First-principles data

## NbTaLi₂O₆ (space group R3̄, no. 148), +2% biaxial strain in the (0001) plane
HSE06@PBE results
theoretical band gap E_g: 4.74 eV

## ZnMgSSe (space group P3m1, no. 156)
PBEsol results
theoretical band gap E_g: 1.84 eV

## rutile HfO₂ (space group P4₂/mnm, no. 136)
HSE06@PBE results
theoretical band gap E_g: 5.84 eV
expt.: HfO2 (phase not stated): band gap = 5.8 eV (approximate)

## defect chalcopyrite CdGa2Te4 (space group I-4), -1.5% uniaxial strain along [001]
PBEsol results
theoretical band gap E_g: 1.15 eV

## W₃Mo₂ (space group C2/m, no. 12)
PBE results
theoretical band gap E_g: 0.00 eV

## cubic perovskite CdCsF₃ (space group Pm3̄m, no. 221), +2% uniaxial strain along [110]
PBE0@PBE results
theoretical band gap E_g: 6.12 eV

## HfZrNbN3 (space group P3m1), +1.5% biaxial strain in the (0001) plane
AM05 results
theoretical band gap E_g: 0.00 eV

## BN (space group P6̄m2, no. 187), -1% biaxial strain in the (0001) plane
HSE06 results
theoretical band gap E_g: 5.76 eV
expt.: unstrained BN (P-6m2): optical gap = 6.04 eV (deep-UV cryogenic micro-photoluminescence of the exciton)

## Au₄BeS₆ (space group R3̄m, no. 166)
LDA results
theoretical band gap E_g: 0.00 eV

## AuPd₂ (space group Immm, no. 71), +6.75% shear strain between [100] and [010]
PBE results
theoretical band gap E_g: 0.00 eV

## NbRuBa₂O₆ (space group P4/mmm, no. 123), +1% uniaxial strain along [110]
HSE03 results
theoretical band gap E_g: 0.00 eV

## rock salt WN
rSCAN results
theoretical band gap E_g: 0.00 eV